First-principles data

Calculations on GeSn [#8] (biaxially strained by +1% in the (001) plane) with PET-OMat-S (machine-learned potential) yield a volume per atom of 24.1 A^3/atom. With PBEsol+D3, we obtain for AlIn$_{2}$N$_{3}$ [#156] a volume per atom of 13.8 A^3/atom. Calculations on MnAlPb [P4/nmm] with SevenNet-l3i5 (machine-learned potential) yield a volume per atom of 18.4 A^3/atom. With SevenNet-0 (machine-learned potential), we obtain for CsSe$_{3}$Ta [#186] a volume per atom of 33.2 A^3/atom. Experimentally, ZrN (Fm-3m) has a volume of 11.99 Å³/atom (diffraction). Calculations on rock-salt zirconium mononitride [#225] with optB86b-vdW yield a volume per atom of 12.0 A^3/atom. Calculations on Ge$_{4}$Si$_{3}$Sn [#25] (biaxially strained by +1% in the (001) plane) with PET-OMat-S (machine-learned potential) yield a volume per atom of 24.0 A^3/atom. Calculations on Li$_{4}$Pt [#229] with PBE yield a volume per atom of 19.7 A^3/atom. With PBEsol, we obtain for Co$_{5}$NbTa$_{2}$Ti$_{2}$ [#123] (biaxially strained by +3% in the (110) plane) a volume per atom of 13.4 A^3/atom.